DFT results

(110)-oriented thortveitite-type indium germanate surface, 5.3-Å-thick slab; PBE; ionization energy 7.41 eV
(110)-oriented HfSiTe₄ surface (Cmc2₁, No. 36), 7.6-Å-thick slab; LAK; ionization energy 4.81 eV
(001)-oriented rutile tin dioxide surface, 8.0-Å-thick slab; SCAN; ionization energy 6.82 eV; vs measured: SnO2 (rutile, P42/mnm): ionisation energy = 8.5 eV
(001)-oriented ordered Zr₀.₅Ti₀.₅O₂ surface (P2/c, No. 13), 10.2-Å-thick slab; PBE; ionization energy 5.88 eV
calcium hydride (CaH₂) (Fm3̄m, No. 225), (110) slab, 11.4-Å-thick slab; PBEsol; ionization energy 2.87 eV
(001)-oriented orthorhombic strontium hydride surface, 18.0-Å-thick slab; RPBE; ionization energy 4.29 eV
(100)-oriented tetragonal strontium titanate surface, 8.3-Å-thick slab; r2SCAN; ionization energy 6.36 eV; vs measured: SrTiO3 (cubic perovskite, Pm-3m): ionisation energy = 7.5 eV ((001) face, photoelectron spectroscopy)
HfZrO4 (Cmmm), (100) surface, 13.7 Å film; r2SCAN; ionization energy 7.70 eV
(112̄0)-oriented Li₂O₆SbTa surface (R3̄, No. 148), 10.4-Å-thick slab; PW91; ionization energy 7.18 eV
(010)-oriented ordered GaAs₀.₅P₀.₅ surface (Cm, No. 8), 11.7-Å-thick slab; PBEsol; ionization energy 5.19 eV
(112̄0)-oriented Al₂N₄ScY surface (R3̄m, No. 166), 6.2-Å-thick slab; PBE; ionization energy 3.58 eV
CuPt-ordered In2AsSb (R3m), (11-20) surface, 4.5 Å film; PBE; ionization energy 4.95 eV